Li2ZnGe (F-43m, no. 216) by r²SCAN -> binding energy per atom relative to free atoms 2.49 eV atom⁻¹
rocksalt LiCl by HSEsol -> calculated VBM–CBM gap 7.83 eV; vs lab value: band gap = 9.4 eV (rock salt, mostly low-temperature values)
B2 CsCl by B3LYP -> E_f -2.11 eV atom⁻¹; vs lab value: formation enthalpy = -442.9 kJ/mol (compiled standard enthalpy)
CsSbSe2 (P21/c, no. 14) by optB86b-vdW -> calculated VBM–CBM gap 1.15 eV
YAB (YAl3(BO3)4) (R32) by r2SCAN+D4 -> B_0 208 GPa
tetragonal CaWO4, on the r2SCAN structure by TASK -> calculated VBM–CBM gap 5.13 eV
MgFe2O4 (Imma) by HSEsol -> spin magnetic moment of Fe 3.95 μB; vs lab value: MgFe2O4 (spinel, Fd-3m): ordered moment = 2.48 μB (for Fe, Fe3+ on octahedral B site, 14 mol% Mg on A sites, neutron diffraction)
AsI3 (R-3, no. 148), on the r2SCAN+rVV10 structure by G0W0@r2SCAN -> calculated VBM–CBM gap 3.11 eV; vs lab value: band gap = 2.31 eV (90 K, indirect, optical absorption)
BaFeSi4O10 (P4/ncc) by PBE0 -> calculated VBM–CBM gap 5.15 eV
ferroelectric NaNO2 by HSEsol -> calculated minimum direct band gap 4.65 eV; vs lab value: optical gap = 3.14 eV (293 K)
CsCdAuS2 (Cmme, no. 67), on the r2SCAN+rVV10 structure by G0W0@HSE06 -> calculated minimum direct band gap 4.10 eV
Tl2TeI6 (P21/c, no. 14) by HSE06+D3 -> calculated VBM–CBM gap 2.03 eV; vs lab value: optical gap = 1.47 eV (optical)
CaB3O3(OH)5·4H2O (P21/c) by PBE+D3 -> elastic tensor component C33 59.8 GPa, elastic tensor component C44 21.9 GPa, elastic tensor component C66 17.6 GPa
marcasite FeTe2 (Pnnm, no. 58), on the r2SCAN structure by DD-r2SCANH with spin-orbit coupling -> calculated minimum direct band gap 1.22 eV
α-NbO2 (I41/a, no. 88) by BLYP -> G_iso 81.9 GPa, polycrystalline elastic modulus E 216 GPa, Poisson coefficient ν in the isotropic approximation 0.318, elastic tensor component C11 320 GPa, elastic tensor component C12 123 GPa, elastic tensor component C13 142 GPa; vs lab value: shear modulus = 97.19 GPa (tetragonal, 296 K, Hill average from single-crystal constants, ultrasonic pulse), Poisson's ratio = 0.318 (tetragonal, 298 K, Hill average from single-crystal constants, ultrasonic pulse), C11 = 433 GPa (295 K, ultrasonic velocities), C12 = 93 GPa (low-temperature phase (distorted rutile), single crystal, low temperature), C13 = 171 GPa (single crystal, 293 K)
Hg3AsS4Cl (P63mc, no. 186) by BLYP (remark: it relaxed far from the starting structure) -> lattice parameter a 7.709 Å, lattice constant c 18.452 Å; vs lab value: a = 7.45, c = 9.022 Å (single crystal, 293 K, single-crystal X-ray diffraction)